Computed values

We ran HISS on LaPb<sub>3</sub> (R-3m) and found that its computed E<sub>gap</sub> is 0.00 eV. Experiment gives LaPb3 (Cu3Au type, Pm-3m) a band gap of 0 eV (a metal, no gap). We ran DFT-HSE06 on B20 RuSi and found that its computed E<sub>gap</sub> is 0.75 eV. In the lab, it shows a band gap of 0.31 eV (activated resistivity). We ran DFT-HSE06 on HfRh2Zn (Fm-3m) (on the lattice of HfAu2Zn) and found that its computed E<sub>gap</sub> is 0.00 eV. When Hf<sub>2</sub>NbPt (Fm-3m) is calculated with HSEsol, the computed E<sub>gap</sub> is 0.00 eV. When PbTe (P6<sub>3</sub>/mmc) (-1.2% biaxial strain in the (11-20) plane) is calculated with DFT-r2SCAN, the computed E<sub>gap</sub> is 0.24 eV. Experiment gives unstrained PbTe (phase not stated) a band gap of 0.29 eV (300 K, thermal band gap). We ran DFT-HSE06 on HfGeS (P4/nmm) and found that its computed E<sub>gap</sub> is 0.00 eV. When LaAgPt2Zn2 (Cccm) is calculated with vdW-DF3-opt1, the computed E<sub>gap</sub> is 0.00 eV. When VCrNbC<sub>3</sub> (C2) is calculated with PBEsol+DMFT, the computed E<sub>gap</sub> is 0.00 eV. When HfTa2O4 (I41/amd) is calculated with DFT-HSE06, the computed E<sub>gap</sub> is 0.00 eV. When BaCuZnIn (R3m) is calculated with vdW-DF3-opt2, the computed E<sub>gap</sub> is 0.00 eV. When Mg<sub>2</sub>Al<sub>2</sub>S<sub>2</sub>Se<sub>3</sub> (P-3m1) (-4.5% uniaxial strain along [1-100]) is calculated with HSE06+D3, the computed E<sub>gap</sub> is 1.85 eV. When HfTi2GeO8 (Cmmm) is calculated with SCAN+rVV10, the computed E<sub>gap</sub> is 2.22 eV. We ran DFT-HSE06 on ordered NaBeAs<sub>0.5</sub>P<sub>0.5</sub> (Imma) and found that its computed E<sub>gap</sub> is 2.06 eV. When ZrTiGe (P4/nmm) is calculated with DFT-HSE06, the computed E<sub>gap</sub> is 0.00 eV. We ran DSH on AuS<sub>2</sub>Cl (C222<sub>1</sub>) and found that its computed E<sub>gap</sub> is 2.02 eV. We ran r2SCAN+SOC on In2CuGa3O6 (C2/m) and found that its computed E<sub>gap</sub> is 0.00 eV. We ran HSE06@PBE on ZnSiN<sub>2</sub> (R-3m) (+2.4% uniaxial strain along [0001], other dimensions held) and found that its computed E<sub>gap</sub> is 3.53 eV. When gamma-CsPbI3 (Pnma) (+1% biaxial strain in the (001) plane) is calculated with DD-RSH-CAM, the computed E<sub>gap</sub> is 3.80 eV. We ran HSE12 on RuCuP (F-43m) (on the lattice of RuPdP) and found that its computed E<sub>gap</sub> is 0.00 eV. We ran DFT-HSE06 on BaSrCaTeO<sub>6</sub> (Cm) and found that its computed E<sub>gap</sub> is 5.35 eV. We ran HISS on K<sub>3</sub>SbSe<sub>3</sub> (R3m) and found that its computed E<sub>gap</sub> is 3.16 eV. When ordered Hg<sub>0.25</sub>Cd<sub>0.75</sub>Te (Pmm2) is calculated with DD-r2SCANH, the computed E<sub>gap</sub> is 1.21 eV. In experiments on Hg0.25Cd0.75Te (alloy, F-43m), the optical gap is 1.03 eV (film, electrodeposited, annealed at 300 C, optical absorption). When δ-Pd<sub>2</sub>Al<sub>3</sub> (P-3m1) (+1% biaxial strain in the (11-20) plane) is calculated with MVS, the computed E<sub>gap</sub> is 0.00 eV. We ran DFT-HSE06 on CaMgLaAg (F-43m) and found that its computed E<sub>gap</sub> is 0.00 eV.